Simulation summary

ordered Sn0.25Si0.25Ge0.5 (space group P1, no. 1), neutral V_{Sn} (site 3 of 3), 24-atom cell, chemical potentials of the pure elements | RPBE (remark: doubtful: it includes the strain energy of another functional's geometry) | formation energy: 1.7 eV
ordered Sc0.6In0.4N (space group Immm, no. 71), (0 1 0) slab, slab thickness = 4.6 Å | DFT-PBEsol | electron affinity: 2.6 eV
Tl6TaNbS4Se4 (space group Cmm2, no. 35) | DFT-PBE | hole mass (harmonic mean over directions): 0.624 m_e | energy of mixing from Tl3NbS2Se2 and Tl3TaS2Se2 in the Fmm2 structure: 0.030 meV/atom
Ga2AlN3 (space group Imm2, no. 44), (0 1 0) slab, slab thickness = 4.7 Å | HSE06@PBE | computed smallest direct gap: 3.092 eV; vs experimental value: Ga2AlN3 (alloy, P63mc): band gap 4.09 eV (film, photoluminescence peak)
FeCo2Zn (space group P4/mmm, no. 123) | DFT-PBE | lowest optical phonon at the zone centre (negative if imaginary): 179.9 cm⁻¹
ordered Ga1.5Al0.5O3 (space group R3, no. 146), Pb_{Al}, 1-in-4 replacement | DFT-PBE | lattice constant a: 5.086 Å | lattice constant c: 13.71 Å | mean distance from the doped site to its 6 nearest neighbours: 2.277 Å | change in volume per atom: 4.989 %
HfZr2N3 (space group Immm, no. 71) | DFT (LDA) (remark: doubtful: it includes the strain energy of another functional's geometry) | formation energy: -2.2 eV per atom
ScNbS4 (space group P2/m, no. 10), atomically thin sheet, 2 ML | optB88-vdW | computed band gap: 0.0 eV
Bi2SSeTe (space group R3m, no. 160) | PET-OMat-S+D3(BJ) (machine-learned potential) (remark: without LO-TO splitting) | highest zone-center phonon: 203 cm⁻¹
ordered GaSb0.25P0.75 (space group P-43m, no. 215), Se_{P}, 1-in-12 replacement | DFT (LDA) | computed gap between filled and empty levels: 0.000 eV
ZrCuSiAs (space group P4/nmm, no. 129) | rSCAN | density of states within about 0.4 eV of the Fermi level: 0.185 states/eV per atom
Ga2AlNAs2 (space group I-4m2) | DFT-PBE (remark: doubtful: it includes the strain energy of another functional's geometry) | formation energy: -0.2 eV per atom
Ni3Al4 (space group C2/m, no. 12), (0 0 1) slab, slab thickness = 4.5 Å | DFT (LDA) (remark: doubtful) | density of states within about 0.2 eV of the Fermi level: 0.580 states/eV per atom
NaNCO (space group R3m), (11-20) surface, 6.9 Å film | DFT-PBE | ionization energy: 6.2 eV
TiO2-II, (0 1 0) slab, slab thickness = 11.0 Å | SCAN (remark: doubtful: it includes the strain energy of another functional's geometry) | surface energy: 1.2 J/m²; vs experimental value: TiO2 (rutile, P42/mnm): mean surface energy 2.2 J/m² (anhydrous surface)
BN (space group P-6m2, no. 187), atomically thin sheet, 1 ML | rSCAN | ionization energy: 6.1 eV
Y3InN4 (space group Pm-3m, no. 221) | DFT (r2SCAN) | volume: 14 Å³ per atom
EuGe2-type CaSi2, Bi_{Si}, 1-in-18 replacement | DFT-PBEsol | density of states within about 0.4 eV of the Fermi level: 0.233 states/eV per atom
CoCu3 (space group C2/c), (001) surface, 3.5 Å film | DFT-PBE | work function: 4.5 eV
CuPt-ordered InAlP2 (space group R3m), Pb substituting for In, 1 in 7 | SevenNet-l3i5 (machine-learned potential) | substitution energy: 0.9 eV
C11b WSi2, (0 0 1) slab, slab thickness = 15.7 Å | rev-vdW-DF2 (remark: doubtful: it includes the strain energy of another functional's geometry) | surface energy: 2.7 J/m²
TiCrC2 (space group R-3m, no. 166), W_{Cr}, 1-in-7 replacement | DFT-PBEsol | density of states within about 0.4 eV of the Fermi level: 0.493 states/eV per atom
NaYS2 (space group R-3m, no. 166), (11-20) slab, slab thickness = 8.0 Å | DFT (r2SCAN) | electron affinity: 2.4 eV
rutile RuO2 | DFT-PBE | volume: 11 Å³ per atom; vs experimental value: volume 10.46 Å³/atom (diffraction)